DFT results

crystal; symmetry; system; theory; atomic volume [Å^3/atom]; observed
cubic rubidium calcium fluoride; -; -; rSCAN; 17.5; volume = 17.56 Å³/atom (diffraction)
K2CaSiO4; I-42m; -; r2SCAN; 16.3; -
ordered CuS0.6Se0.4; R3m; -; optB88-vdW; 19.4; -
Ga4NPAs2; R3m; -; GFN1-xTB (tight binding); 20.9; -
SbVS4; P-6m2; -; PBE+D3(BJ); 19.2; -
PbTiO3; Amm2; -; MACE-MPA-0 (machine-learned potential); 13.1; PbTiO3 (P4mm): volume = 12.63 Å³/atom (diffraction)
PbSbAsO6; P312; +1.2% biaxial strain in the (0001) plane; PBEsol; 14.0; -
Pt4GeSi3; Pm; +0.5% biaxial strain in the (001) plane; PBE; 15.8; -
Sc2MnAlO6; P4/mmm; at 8 GPa; PBEsol; 9.3; -
ordered Hf0.5Zr0.5O2; P-4m2; -; LDA; 10.7; -
ordered In0.25Ga0.75As; P-4m2; -; PBEsol; 24.0; -
In2NP; R3m; -; PET-OMat-S (machine-learned potential); 21.0; -
ordered Si0.5Ge0.25Sn0.25; P3m1; +0.75% uniaxial strain along [11-20]; PET-OMAD-S (machine-learned potential); 24.1; -
δ-titanium mononitride; -; -; PBEsol; 9.3; volume = 9.51 Å³/atom (diffraction)
zinc phosphide; Pn-3m; -; PBEsol; 17.7; Zn3P2 (P42/nmc): volume = 18.59 Å³/atom (diffraction)
CrMoN2; P-3m1; +1.2% biaxial strain in the (0001) plane; PET-OMat-S (machine-learned potential); 9.4; -